Compound & Symmetry & Case & Method & Mean atomic volume [Å3/atom] & measured \\
\hline
Rb2InBiCl6 & R3, no. 146 & - & HSE06 & 36.4 & - \\
SnSTe & Pmna, no. 53 & - & rev-vdW-DF2 & 29.7 & - \\
LuInSn2 & P4/nmm & - & r2SCAN & 24.6 & - \\
HfZr2In & P4/mmm, no. 123 & - & SCAN & 21.6 & - \\
C10H12N2 & P2_1/c, no. 14 & 2 GPa & PET-OMat-S+D3(BJ) (machine-learned potential) & 7.9 & C10H12N2 (P21/c) at ambient pressure: volume = 9.28 Å³/atom (298 K, diffraction) \\
hexagonal β-CuCNS & - & - & HSE06 & 17.9 & CuCNS (Pbca): volume = 16.53 Å³/atom (diffraction) \\
full-Heusler ZrCo2Ga & Fm-3m & +1% biaxial strain in the (001) plane & PBEsol & 13.5 & - \\
Ca2IrNi3P4 & P-4m2, no. 115 & 16 GPa & PBEsol & 13.2 & - \\
Ta2GaC MAX phase & P63/mmc & +2.25% uniaxial strain along [1-100] & r2SCAN & 14.3 & - \\
ordered HgS0.2Se0.2Te0.6 & R3m, no. 160 & -0.8% (0001) biaxial strain & r2SCAN & 32.2 & - \\
CaTiAs2O8 & C2/m & - & PBEsol & 13.2 & - \\
ZrPt5Co2 & I4/mmm, no. 139 & spin-paired calculation & PBEsol & 14.3 & - \\
CdNb2O6 & C2/m, no. 12 & -3.6% (001) biaxial strain & PET-OMAD-S (machine-learned potential) & 12.8 & - \\
LaYO3 & R-3, no. 148 & R-3 atomic arrangement with 56% mixed pairs & HSE06 & 15.8 & - \\
Zr2TaMn3 & P4/mmm, no. 123 & -0.8% axial strain in the [001] direction & optPBE-vdW & 15.5 & - \\
Sc3TiPd4 & I4/mmm & -2% biaxial strain in the (001) plane & PBEsol & 16.7 & - \\